Computed values

Within DFT-PBE, MnFeNi in P3m1 is found to have a mean atomic volume of 10.7 Å³/atom.
Within HSE06@PBE, Ga3Al3P4As2 in Pmm2 (+2% uniaxial strain along [010], other dimensions held) is found to have a calculated lowest direct band-gap energy E_dir of 1.977 eV.
TaWTi6C8 in P2/m (-2.25% uniaxial strain along [010]) was studied in DFT-PBEsol, where its density of electronic states g(E) within roughly 0.4 eV on either side of the Fermi level equals 0.261 states/eV per atom, its ΔE vs. the undeformed cell equals 8.305 meV per atom and its σ_uniaxial (tensile > 0) equals -11.91 GPa.
MgAl2SiO6 in P-3m1 (-1.5% biaxial strain in the (0001) plane) was studied in PBE+D3(BJ), where its relative change in the (0001) interplanar spacing equals 1.033 %.
cubic BaF2 in Fm-3m was studied in GW (G₀W₀@PBE), where its calculated band-gap energy equals 9.63 eV. As measured, BaF2 (Fm-3m) has a band gap of 10.6 eV (probably a direct gap, at 298 K, by two-photon absorption).
Pb2Bi2Te5 in Cm was studied in DFT (r2SCAN) (remark: doubtful: it includes the strain energy of another functional's geometry), where its formation energy equals -0.31 eV atom⁻¹. As measured, Pb2Bi2Te5 (P-3m1) has a formation enthalpy of -225 kJ/mol.
Within MACE-MPA-0 (machine-learned potential), MgGeSi2N4 in I-4 is found to have a mean atomic volume of 11.7 Å³/atom.
Within DFT-PBE, VNCl in Cmmm (at 2 GPa) is found to have a net magnetization of 0.17 μ_B/atom.
AsNbO4 in Cmmm was studied in DFT (LDA), where its theoretical density equals 5.545 g/cm3, its ⟨d_NN⟩ equals 1.987 Å, its a equals 6.653 Å, its length of lattice vector b equals 6.772 Å, its c-axis length equals 3.082 Å and its ⟨d⟩ from the As site to its 6 NNs equals 2.079 Å.
Within AM05, rock-salt HfN in Fm-3m is found to have a density of electronic states g(E) within roughly 0.2 eV on either side of the Fermi level of 0.300 states/eV per atom, a Fermi velocity averaged over the Fermi surface of 11.07 10⁵ m/s, a direction-averaged Drude plasma frequency of 9.345 eV and a direction-averaged ρλ of 6.493 10⁻¹⁶ Ω m². Measurements on HfN (Fm-3m) find a plasma energy of 8.09 eV (film, 295 K, Drude-Lorentz fit to published optical spectra).
Within rVV10, hexagonal BN (-2% biaxial strain in the (0001) plane) is found to have a mean atomic volume of 8.8 Å³/atom. Experimentally, unstrained BN (P63/mmc) has a volume of 9.04 Å³/atom (diffraction).
Ga2Al2SbAs3 in Fmm2 (at 4 GPa) was studied in GFN1-xTB (tight binding), where its mean atomic volume equals 22.5 Å³/atom.
MgZn5Te6 in Pmm2 was studied in DFT-PBE (remark: doubtful: the cell isn't fully relaxed), where its formation energy equals -0.63 eV atom⁻¹.
Within DFT-PBEsol, a freestanding sheet of CaCl2 (+1.5% uniaxial strain in its plane, at right angles to a shortest lattice vector) is found to have a ΔE vs. the undeformed cell of 0.792 meV per atom and an in-plane uniaxial stress (+ tensile, − compressive) of 0.363 N/m.
Within PBE+D3(BJ), Re2WTaTe8 in Pm is found to have a formation energy of -0.13 eV atom⁻¹.
AgGaV2O6 in P4/mmm (on the lattice of AgInV2O6) was studied in rSCAN, where its density of electronic states g(E) within roughly 0.2 eV on either side of the Fermi level equals 0.312 states/eV per atom.